DFT results

We ran r²SCAN on an In-for-Mg substitution (InMg) in cubic perovskite cesium magnesium fluoride (12.5% In-doped) and found that its lattice constant a is 4.241 Å, its mean distance from the doped site to its 6 nearest neighbours is 2.309 Å and its change in volume per atom is 4.037 %. When CuSe (P4/nmm) is calculated with PBE+D3(BJ), the lattice constant a is 3.709 Å, the lattice constant c is 5.238 Å, the density is 6.568 g/cm³, the mean distance to the nearest neighbour is 2.425 Å and the mean spacing of the layers is 5.238 Å. Experiment gives CuSe (klockmannite, P63/mmc) a density of 5.99 g/cm³ (natural mineral). When dolomite (CaMgC$_2$O$_6$) is calculated with PBEsol, the lattice constant a is 4.814 Å, the lattice constant c is 15.89 Å, the density is 2.882 g/cm³, the mean distance to the nearest neighbour is 1.478 Å and the mean distance from C to its 3 nearest neighbours is 1.291 Å. Experimentally, it has a = 4.81, c = 16.01 Å (dolomite) and a density of 2.85 g/cm³ (dolomite). We ran PBEsol on the indium gallium aluminum arsenide InGaAlAs$_3$ (Pmm2) and found that its lattice constant a is 4.103 Å, its lattice constant b is 12.33 Å and its lattice constant c is 5.802 Å. When ordered Ba$_{0.5}$Sr$_{0.5}$F$_2$ (R-3m) is calculated with PBE, the lattice constant a is 4.297 Å, the lattice constant c is 20.99 Å, the density is 4.466 g/cm³, the mean distance to the nearest neighbour is 2.570 Å and the shortest distance between two atoms is 2.518 Å. When the hafnium zirconium nitride HfZr$_2$N$_3$ (Immm) is calculated with PBEsol, the lattice constant a is 3.205 Å, the lattice constant b is 4.531 Å, the lattice constant c is 9.627 Å, the density is 9.573 g/cm³, the mean distance to the nearest neighbour is 2.250 Å and the shortest distance between two atoms is 2.233 Å. When a F-for-O substitution (FO) in Si$_2$N$_2$O (disilicon dinitride oxide) (Cmc2$_1$) (substitution level 1/6) is calculated with PBEsol, the lattice constant a is 9.106 Å, the lattice constant b is 5.535 Å, the lattice constant c is 4.872 Å, the mean distance from the doped site to its 2 nearest neighbours is 1.877 Å and the change in volume per atom is 2.326 %. We ran PBE on Fe$_3$Al (triiron aluminide) (Fm-3m) and found that its lattice constant a is 5.740 Å. Experiment gives it a = 5.791 Å. When ScGeSi (F222) is calculated with PBE, the lattice constant a is 5.257 Å, the lattice constant b is 5.258 Å, the lattice constant c is 16.31 Å, the density is 4.293 g/cm³, the mean distance to the nearest neighbour is 2.568 Å and the mean distance from Sc to its 12 nearest neighbours is 3.069 Å. When Ti3Sn (Cmcm) is calculated with PBEsol, the lattice constant a is 5.690 Å, the lattice constant b is 10.38 Å, the lattice constant c is 4.688 Å, the density is 6.294 g/cm³, the mean distance to the nearest neighbour is 2.794 Å and the shortest distance between two atoms is 2.744 Å. As measured, it has a = 5.87, b = 10.37, c = 4.76 Å (93 K, powder X-ray diffraction, on the paper's own axes). As measured, Ti3Sn (P63/mmc) has a density of 6 g/cm³. When Bi substituting for Ge in GeFe2O4 (I41/amd) (1 in 4) is calculated with PBEsol, the lattice constant a is 6.012 Å, the lattice constant c is 8.502 Å, the mean distance from the doped site to its 4 nearest neighbours is 2.180 Å and the change in volume per atom is 5.867 %. We ran r²SCAN on LiCu$_3$ intermetallic (I4/mmm) and found that its lattice constant a is 3.587 Å and its lattice constant c is 7.215 Å. We ran r²SCAN on ordered Hf$_{0.5}$Zr$_{0.5}$O$_2$ (Pc) and found that its lattice constant a is 5.125 Å, its lattice constant b is 5.194 Å and its lattice constant c is 5.299 Å. When HfZrSeS$_5$ (Pm) is calculated with PBE+D3(BJ), the lattice constant a is 5.041 Å, the lattice constant b is 3.616 Å, the lattice constant c is 9.106 Å, the density is 5.131 g/cm³, the mean distance to the nearest neighbour is 2.385 Å and the β of the conventional cell is 96.97 °. We ran PBEsol on Ni substituting for Cu (next to 2 Co and 10 Cu) in CoCu4 (C2/m) (4.17% Ni) and found that its lattice constant a is 8.321 Å, its lattice constant b is 2.470 Å, its lattice constant c is 6.150 Å, its mean distance from the doped site to its 12 nearest neighbours is 2.497 Å and its change in volume per atom is -0.342 %. When Hf3As2S3 (P-62m) is calculated with PBE, the lattice constant a is 7.174 Å and the lattice constant c is 3.693 Å. When a Mg-for-Cu substitution (MgCu) in stannite copper cadmium tin sulfide (12.5% Mg-doped) is calculated with r²SCAN, the lattice constant a is 5.627 Å, the lattice constant c is 10.99 Å, the mean distance from the doped site to its 4 nearest neighbours is 2.447 Å and the change in volume per atom is 2.596 %. When the hafnium molybdenum carbide Hf$_3$MoC$_4$ (R-3m) is calculated with PBEsol, the lattice constant a is 3.204 Å and the lattice constant c is 31.36 Å. When In2PAs (P3m1) is calculated with PBE, the lattice constant a is 4.284 Å, the lattice constant c is 7.044 Å, the density is 4.975 g/cm³, the mean distance to the nearest neighbour is 2.610 Å and the mean distance from In to its 4 nearest neighbours is 2.630 Å. When YNbO$_4$ (yttrium niobate) (P2$_1$) is calculated with PBE, the lattice constant a is 5.235 Å, the lattice constant b is 5.211 Å, the lattice constant c is 5.417 Å, the density is 5.584 g/cm³, the mean distance to the nearest neighbour is 2.012 Å and the β of the conventional cell is 98.33 °. As measured, YNbO4 (β-fergusonite, C2/c) has a density of 5.57 g/cm³ (calculated from cell). We ran PBE+D3(BJ) on Pt$_4$SSe$_6$Te (P3m1) and found that its lattice constant a is 3.787 Å and its lattice constant c is 19.27 Å. When InGaSb2 (Cm) is calculated with PBEsol, the lattice constant a is 6.441 Å, the lattice constant b is 5.653 Å and the lattice constant c is 10.91 Å. We ran PBE+D3(BJ) on As substituting for Te in Pt2S2SeTe (Pm) (25% As) and found that its lattice constant a is 4.723 Å, its lattice constant b is 3.733 Å, its lattice constant c is 6.481 Å, its mean distance from the doped site to its 3 nearest neighbours is 2.511 Å and its change in volume per atom is -1.567 %. When a Cu-for-Ge substitution (CuGe) (site 1 of 2) in Ge$_2$BiSbTe$_5$ (R3m) (12.5% Cu-doped) is calculated with rev-vdW-DF2, the lattice constant a is 4.241 Å, the lattice constant c is 53.72 Å, the mean distance from the doped site to its 3 nearest neighbours is 2.551 Å and the change in volume per atom is -1.004 %. We ran PBEsol on the titanium vanadium oxide TiVO$_4$ (P-42$_1$m) and found that its lattice constant a is 4.558 Å and its lattice constant c is 5.764 Å. When Cd$_8$S$_4$Se$_3$Te (Pm) is calculated with PBE, the lattice constant a is 7.477 Å, the lattice constant b is 4.323 Å and the lattice constant c is 14.36 Å. When the titanium iridium oxide TiIrO$_4$ (Cmmm) is calculated with PBE, the lattice constant a is 6.483 Å, the lattice constant b is 6.532 Å and the lattice constant c is 3.092 Å. We ran PBEsol on η-AuSn$_4$ (Ccce) and found that its lattice constant a is 6.488 Å, its lattice constant b is 11.77 Å, its lattice constant c is 6.523 Å, its density is 8.958 g/cm³, its mean distance to the nearest neighbour is 2.862 Å and its shortest distance between two atoms is 2.862 Å. Measurements on AuSn4 (Ccce) find a = 6.547, b = 11.757, c = 6.496 Å (X-ray diffraction, on the paper's own axes). Measurements on AuSn4 (η, PtSn4 type, Aea2) find a density of 9.2 g/cm³. We ran PBE+D3(BJ) on P substituting for Se (site 3 of 4) in TaMoSe2Te2 (P1) (1 in 8) and found that its lattice constant a is 3.439 Å, its lattice constant b is 5.994 Å, its lattice constant c is 13.46 Å, its mean distance from the doped site to its 3 nearest neighbours is 2.424 Å and its change in volume per atom is -0.839 %. We ran PBE on Co substituting for Si (site 2 of 5) in CSi5 (P3m1) (1 in 20) and found that its lattice constant a is 3.492 Å, its lattice constant c is 9.267 Å, its mean distance from the doped site to its 4 nearest neighbours is 2.173 Å and its change in volume per atom is -3.824 %. When an In-for-Si substitution (InSi) (site 4 of 4) in MoSi$_2$C$_3$ (P3m1) (25% In-doped) is calculated with r²SCAN, the lattice constant a is 3.165 Å, the lattice constant c is 16.64 Å, the mean distance from the doped site to its 4 nearest neighbours is 2.166 Å and the change in volume per atom is 8.140 %. We ran PBEsol on As substituting for C (site 1 of 3) in 6H-SiC (P63mc) (1 in 24) and found that its lattice constant a is 3.114 Å, its lattice constant c is 15.29 Å, its mean distance from the doped site to its 4 nearest neighbours is 2.218 Å and its change in volume per atom is 3.053 %.